Simulation summary

compound; symmetry; system; experiment; theory; remark; result
Al6As5P; P31m; (10-10) surface, 12.0 Å film; -; SCAN; -; CBM depth below vacuum 3.8 eV
HfZr4CN4; C2/m; neutral N vacancy (next to 3 Hf and 3 Zr), 30-atom cell, from the pure elements; -; PBE; doubtful: it includes the strain energy of another functional's geometry; formation energy 3.3 eV
tetragonal Cu2 Sb1; P4/nmm; Ga substituting for Sb, 1-in-8 replacement; -; PBEsol; -; ΔE_sub 0.1 eV
monoclinic Al2 P1 Sb1 (010) surface; Cm; t_film = 8.3 Å; -; HSE06@PBE; -; calculated minimum vertical band gap 1.870 eV
orthorhombic Al6 Ni1 Rh3 Ru2; Pmmm; -; -; PBE; -; "unit cell dimension a 3.034 Å; unit-cell edge length b 4.184 Å; unit-cell edge length c 12.59 Å; D_calc 7.602 g/cm³; average nearest-neighbor distance 2.555 Å; mean Ru–neighbor distance (8 nearest neighbors) 2.586 Å"
Br3 Cd4 Cl2 I3; -; two-dimensional structure; -; LDA; doubtful: the cell and its end members may not have kept one structure; mixing enthalpy ΔH_mix with respect to Cd2I3Cl and Cd2Br3Cl in the same 2D structure 1.006 meV per atom
monoclinic Hf1 N4 Sr2 Zr1 (010) surface; C2/m; t_film = 8.3 Å; -; PBEsol; -; CBM depth below vacuum 2.2 eV
tetragonal O2 Zr1; P4_2/nmc; In substituting for Zr, 1-in-8 replacement; -; PBEsol; doubtful: it includes the strain energy of another functional's geometry; ΔE_sub 8.0 eV
TiSiGe; C2/m; -; -; CHGNet 0.3.0 (machine-learned potential); -; V/N 15 Å³ per atom
rock-salt ScS; Fm-3m; (110) surface, 14.6 Å film; -; BLYP; -; D(E) averaged from about 0.2 eV below to about 0.2 eV above EF 0.675 states/eV per atom
wurtzite CdTe; -; Mn substituting for Cd, doped with 25% manganese and biaxially strained by +1.6% in the (0001) plane; CdTe (P63mc): band gap = 1.47 eV (film, UV-Vis absorption); HSE03; -; "calculated maximum gap around the Fermi energy 1.352 eV; calculated energy gap between occupied and unoccupied states 1.352 eV; total magnetic moment per cell 5 Bohr magnetons; maximum site-projected spin moment 4.494 Bohr magnetons"
monoclinic Ga1 In2 N5 Sc2; Cm; C substituting for N (site 4 of 5), 1-in-15 replacement; -; r2SCAN+D3(BJ); -; "total magnetic moment per cell 1 Bohr magnetons; maximum site-projected spin moment 0.365 Bohr magnetons"